[GFN1-xTB (tight binding)] beta-Si3N4 (P63/m), -3% uniaxial strain along [1-100], other dimensions held (remark: without LO-TO splitting): highest phonon wavenumber at q = 0 (without LO–TO splitting) = 891 cm⁻¹; vs observed: unstrained Si3N4 (P63/m): highest zone-centre phonon 1047 cm⁻¹ (Raman)
[GGA-PBEsol] MnFe₂ (C2/m), -0.75% strain applied along the [100] axis (remark: doubtful): unit-cell parameter a = 4.239 Å, unit cell dimension b = 2.435 Å, cell length c = 6.008 Å, ρ = 8.925 g/cm^3, average nearest-neighbour interatomic distance = 2.420 Å, shortest Mn–X distance (X in the first shell) = 2.435 Å
[GGA-PBE] MnHgSe₂ (Cm), +2% strain applied along the [001] axis: maximum distance from Mn to its first-shell neighbors = 2.578 Å, average strain perpendicular to the loading direction = -0.701 %
[SevenNet-l3i5 (machine-learned potential)] MnCoB₈ (P2/m): incompressibility = 204 GPa
[SevenNet-l3i5 (machine-learned potential)] TiReSi (P6̄2m), +1% strain applied along the [0001] axis: lowest zone-center optical phonon frequency (negative if imaginary) = 83.70 cm⁻¹
[HSE06] MoSeTe (P-6m2), +1.5% biaxial strain in the (0001) plane: calculated lowest direct band-gap energy E_dir = 0.881 eV
[SevenNet-0 (machine-learned potential)] In₂GeSiO₇ (Cm), biaxial ε∥ = -2%, (001) plane: strain energy per atom = 5.168 meV atom⁻¹, avg. in-plane stress (+ = tension) = -3.168 GPa
[LAK] TiNbO₄ (Cmmm), biaxial ε∥ = -3%, (100) plane: mean density of states in a window of roughly ±0.2 eV centred on EF = 0.422 states/eV per atom